Calculated properties

* Al2As6Ga5P in No. 160: SevenNet-0 (machine-learned potential) volume 23.2 Å³ per atom
* ordered Sc0.875In0.125N in No. 12: DFT-PBE shortest distance from Sc to its first shell of neighbours 2.197 Å, longest distance from Sc to its first shell of neighbours 2.287 Å
* CuMgO4Zn2 in No. 8: DFT-PBEsol mean distance from the Cu site to its 4 nearest neighbours 1.970 Å
* tetragonal O3SnSr: DFT-r2SCAN volume 13.2 Å³ per atom; vs expt.: O3SnSr (Pnma): volume 13.07 Å³/atom (diffraction)